monoclinic TiTa2Nb2 [C2/m] by HSE06 (remark: without LO-TO splitting) -> highest Γ-point phonon frequency 202 cm-1
famatinite Cu3SbS4, +1.6% (100) biaxial strain by PBEsol (remark: without LO-TO splitting) -> highest Γ-point phonon frequency 301 cm-1; vs experiment: Cu3SbS4 (I-42m): highest zone-centre phonon = 344 cm⁻¹ (film, Raman)
hexagonal AgCuGa2O4 [P-6m2] by r2SCAN (remark: without LO-TO splitting) -> highest Γ-point phonon frequency 741 cm-1
rhombohedral GaAlNAs [R3m] by PBEsol (remark: without LO-TO splitting) -> highest Γ-point phonon frequency 658 cm-1
D03 Fe3Al, +1% (001) biaxial strain by HSE12s (remark: doubtful: the cells may be in different spin or electronic states, so their differences needn't come from the stated change; without LO-TO splitting) -> highest Γ-point phonon frequency 351 cm-1
tetragonal AgCu2I4 [P-42m], +1.2% (001) biaxial strain by PBEsol (remark: without LO-TO splitting) -> highest Γ-point phonon frequency 165 cm-1
L12 TaCo3 [Pm-3m], +2.4% biaxial strain in the (111) plane by EAM (force field) (remark: without LO-TO splitting) -> highest Γ-point phonon frequency 275 cm-1
orthorhombic InPS3 [Immm] by PET-OMAD-S (machine-learned potential) (remark: without LO-TO splitting) -> highest Γ-point phonon frequency 624 cm-1